First-principles data

Compound, Space group, System, measured, Method, Remark, Result
Rb₂BaO₂, "C2/m, #12", "point defect Na_Ba, site fraction 1/7", -, HSE06, -, computed widest gap near the Fermi level 0.701 eV; computed gap between filled and empty levels 0.000 eV; net spin moment of the cell 1 μB; largest spin moment on one atom 0.149 μB
ordered InTe₀.₅Se₀.₅, "Cm, #8", "point defect As_Se, site fraction 1/9", -, HSE06+D3(BJ), -, computed widest gap near the Fermi level 0.771 eV; computed gap between filled and empty levels 0.000 eV
stannite CZGeS, "I4̄2m, #121", "point defect Ir_Cu, site fraction 1/8", "undoped Cu2ZnGeS4 (stannite, I-42m): band gap = 2.25 eV (300 K, direct)", HSE06, "doubtful: a hybrid seldom loses a moment, so this one has probably kept a false state from its start", computed widest gap near the Fermi level 0.622 eV; computed gap between filled and empty levels 0.000 eV; net spin moment of the cell 0.000 μB; largest spin moment on one atom 0.001 μB
InGaAl₂O₆, "R3̄, #148", -, -, HSE06, -, computed widest gap near the Fermi level 5.018 eV; computed gap between filled and empty levels 5.018 eV
stishovite (SiO2), P42/mnm, "Na substituting for Si, 6.25% Na", "undoped SiO2 (P42/mnm): optical gap = 8.75 eV (single crystal, 290 K, optical absorption threshold)", PBEsol, "doubtful: the moment doesn't fit the electron count, so bands are partly filled on this k-mesh", computed widest gap near the Fermi level 4.952 eV; computed gap between filled and empty levels 0.000 eV
Ca3NbN3, Cmcm, -, -, r²SCAN+D3(BJ), -, computed widest gap near the Fermi level 0.870 eV; computed gap between filled and empty levels 0.870 eV
Ag₂In₂STe₃, "C2, #5", -, -, CAM-B3LYP, -, computed widest gap near the Fermi level 3.478 eV; computed gap between filled and empty levels 3.478 eV
Cd3SbBr3, Pm, "Hg substituting for Cd (site 1 of 3), 1 in 12", -, HSEsol, -, computed widest gap near the Fermi level 1.408 eV; computed gap between filled and empty levels 1.408 eV